First-principles data

ZrNi<sub>5</sub>Si (space group P4/mmm, no. 123), neutral antisite nickel on the silicon sublattice (NiSi), 28-site supercell by DFT-r2SCAN -> density of states N(E) averaged over approximately E<sub>F</sub> ± 0.4 eV 0.480 states/eV per atom
Hf<sub>2</sub>V<sub>3</sub>Rh (space group R-3m, no. 166), substitutional yttrium on the hafnium site (Y<sub>Hf</sub>), on 1 of 8 sublattice sites by r2SCAN+SOC (remark: doubtful: the average over energy may be far from the value at the Fermi level itself, and can even change the other way) -> density of states N(E) averaged over approximately E<sub>F</sub> ± 0.4 eV 0.909 states/eV per atom
TaNb<sub>2</sub>VN<sub>4</sub> (space group P-6m2, no. 187), substitutional titanium on the vanadium site (Ti<sub>V</sub>), on 1 of 4 sublattice sites by DFT-HSE06 -> density of states N(E) averaged over approximately E<sub>F</sub> ± 0.4 eV 0.210 states/eV per atom
AuCu<sub>2</sub>GaTe<sub>4</sub> (space group I-42m, no. 121), neutral tellurium monovacancy (VTe), 32-site supercell by DFT-r2SCAN -> density of states N(E) averaged over approximately E<sub>F</sub> ± 0.4 eV 0.480 states/eV per atom
Sc<sub>19</sub>SbGe<sub>12</sub> (space group P312, no. 149) by DFT-r2SCAN -> density of states N(E) averaged over approximately E<sub>F</sub> ± 0.4 eV 0.591 states/eV per atom
La<sub>3</sub>Ir<sub>7</sub>Rh<sub>2</sub> (space group R-3m, no. 166) by SG4 -> density of states N(E) averaged over approximately E<sub>F</sub> ± 0.4 eV 0.919 states/eV per atom
FePtPdNi<sub>5</sub> (space group P4/mmm, no. 123), substitutional manganese on the nickel site (MnNi) (next to 4 Fe and 8 Ni), on 1 of 20 sublattice sites by DFT-r2SCAN -> density of states N(E) averaged over approximately E<sub>F</sub> ± 0.4 eV 0.850 states/eV per atom, spin polarisation of the electronic states near the Fermi level -57.07 %, net spin magnetic moment per cell 32.22 μ_B, largest single-site spin moment (m<sub>max</sub>) 3.647 μ_B
Ag<sub>3</sub>InGa<sub>3</sub> (space group P6<sub>3</sub>/mmc, no. 194) by DFT-r2SCAN -> density of states N(E) averaged over approximately E<sub>F</sub> ± 0.4 eV 0.393 states/eV per atom
Np<sub>2</sub>NSb (space group R-3m, no. 166), substitutional carbon on the nitrogen site (CN), x_C = 25% by DFT-r2SCAN -> density of states N(E) averaged over approximately E<sub>F</sub> ± 0.4 eV 1.150 states/eV per atom, spin polarisation of the electronic states near the Fermi level 52.81 %, net spin magnetic moment per cell 29.21 μ_B, largest single-site spin moment (m<sub>max</sub>) 3.593 μ_B
Y<sub>2</sub>HfP<sub>3</sub> (space group P-3m1, no. 164) by r2SCAN+SOC -> density of states N(E) averaged over approximately E<sub>F</sub> ± 0.4 eV 0.240 states/eV per atom
ZrVN2 (space group P3m1), Nb substituting for Zr (site 1 of 3), 16.7% Nb by MS0 -> density of states N(E) averaged over approximately E<sub>F</sub> ± 0.4 eV 0.551 states/eV per atom
MgRuFeP<sub>2</sub> (space group I-4m2, no. 119) by HISS -> density of states N(E) averaged over approximately E<sub>F</sub> ± 0.4 eV 0.357 states/eV per atom
Hf2S (space group P-3m1), Zr substituting for Hf, 1 in 18 by r2SCAN+SOC -> density of states N(E) averaged over approximately E<sub>F</sub> ± 0.4 eV 0.282 states/eV per atom
Ca<sub>2</sub>Pt<sub>4</sub>ZnSn<sub>3</sub> (space group P-4m2, no. 115) by optB88-vdW -> density of states N(E) averaged over approximately E<sub>F</sub> ± 0.4 eV 0.518 states/eV per atom
Ti<sub>5</sub>Zn<sub>2</sub>Ga<sub>5</sub> (space group C2/m, no. 12), substitutional tantalum on the titanium site (TaTi) (next to 6 Ga, 2 Ti and 4 Zn), x_Ta = 6.67% by AM05 -> density of states N(E) averaged over approximately E<sub>F</sub> ± 0.4 eV 0.598 states/eV per atom
ordered Ca<sub>4</sub>As<sub>2.5</sub>P<sub>0.5</sub> (space group I-4, no. 82), substitutional germanium on the arsenic site (GeAs) (site 1 of 2), on 1 of 10 sublattice sites by DFT-HSE06 -> density of states N(E) averaged over approximately E<sub>F</sub> ± 0.4 eV 0.294 states/eV per atom
CaPdAuAl<sub>2</sub> (space group Fmm2, no. 42) by r2SCAN-L -> density of states N(E) averaged over approximately E<sub>F</sub> ± 0.4 eV 0.488 states/eV per atom
Fe<sub>4</sub>CoNi<sub>11</sub> (space group P4/mmm, no. 123), substitutional copper on the iron site (CuFe) (site 3 of 3), x_Cu = 25% by DFT-r2SCAN -> density of states N(E) averaged over approximately E<sub>F</sub> ± 0.4 eV 0.632 states/eV per atom, spin polarisation of the electronic states near the Fermi level -55.13 %, net spin magnetic moment per cell 18.73 μ_B, largest single-site spin moment (m<sub>max</sub>) 3.128 μ_B
ordered Hf<sub>0.125</sub>Zr<sub>0.875</sub>N (space group P-6m2, no. 187), substitutional sulfur on the nitrogen site (SN) (site 1 of 4), x_S = 12.5% by WC -> density of states N(E) averaged over approximately E<sub>F</sub> ± 0.4 eV 0.327 states/eV per atom
NbMnFeAl (space group F-43m, no. 216) by mBEEF -> density of states N(E) averaged over approximately E<sub>F</sub> ± 0.4 eV 0.609 states/eV per atom, spin polarisation of the electronic states near the Fermi level -26.20 %, largest single-site spin moment (m<sub>max</sub>) 3.493 μ_B
HfZrTiTe<sub>6</sub> (space group P3m1, no. 156), substitutional bismuth on the hafnium site (BiHf), on 1 of 4 sublattice sites by HSE06+D3(BJ) -> density of states N(E) averaged over approximately E<sub>F</sub> ± 0.4 eV 0.242 states/eV per atom
gamma′-trinickel aluminide (space group Pm-3m, no. 221) by MN15-L -> density of states N(E) averaged over approximately E<sub>F</sub> ± 0.4 eV 0.702 states/eV per atom, spin polarisation of the electronic states near the Fermi level -58.01 %, largest single-site spin moment (m<sub>max</sub>) 0.344 μ_B; vs experiment: ordered moment 0.075 μB (cubic Cu3Au type (L1_2), for Ni, magnetisation)
Cr2B (space group I4/mcm), Br substituting for B, 1 in 8 by HISS -> density of states N(E) averaged over approximately E<sub>F</sub> ± 0.4 eV 0.375 states/eV per atom
TaSi<sub>2</sub>C<sub>3</sub> (space group Cm, no. 8), substitutional hafnium on the tantalum site (HfTa) (site 2 of 2), on 1 of 6 sublattice sites by DFT-r2SCAN -> density of states N(E) averaged over approximately E<sub>F</sub> ± 0.4 eV 0.213 states/eV per atom
La2ScIr4Ga3 (space group C222), Ag substituting for Ir (site 3 of 3), 1 in 12 by rev-vdW-DF2 -> density of states N(E) averaged over approximately E<sub>F</sub> ± 0.4 eV 0.565 states/eV per atom
ordered Cd<sub>0.75</sub>Hg<sub>0.25</sub>SnTe<sub>2</sub> (space group C2/m, no. 12), substitutional lead on the tin site (PbSn) (site 1 of 2), on 1 of 8 sublattice sites by DFT-PBEsol -> density of states N(E) averaged over approximately E<sub>F</sub> ± 0.4 eV 0.310 states/eV per atom
Ca<sub>2</sub>LaAl<sub>9</sub> (space group R-3m, no. 166), substitutional strontium on the lanthanum site (SrLa), on 1 of 4 sublattice sites by r2SCAN+SOC -> density of states N(E) averaged over approximately E<sub>F</sub> ± 0.4 eV 0.412 states/eV per atom
corundum-type Ti2O3 (space group R-3c), Al substituting for Ti, 1 in 16 by DFT (LDA) -> density of states N(E) averaged over approximately E<sub>F</sub> ± 0.4 eV 0.532 states/eV per atom
Mg<sub>3</sub>Zn<sub>8</sub>Al (space group R3m, no. 160), substitutional calcium on the magnesium site (CaMg) (next to 1 Al, 3 Mg and 12 Zn), x_Ca = 8.33% by HSE03 (remark: doubtful) -> density of states N(E) averaged over approximately E<sub>F</sub> ± 0.4 eV 0.266 states/eV per atom
Ti5C3Si2 (space group C2/m) by DFT-PBEsol -> density of states N(E) averaged over approximately E<sub>F</sub> ± 0.4 eV 0.333 states/eV per atom
Ti<sub>4</sub>CuTe<sub>8</sub> (space group F-43m, no. 216) by DFT-HSE06 -> density of states N(E) averaged over approximately E<sub>F</sub> ± 0.4 eV 0.475 states/eV per atom
CaPdIn<sub>4</sub> (space group Cmcm, no. 63) by HSE03 -> density of states N(E) averaged over approximately E<sub>F</sub> ± 0.4 eV 0.323 states/eV per atom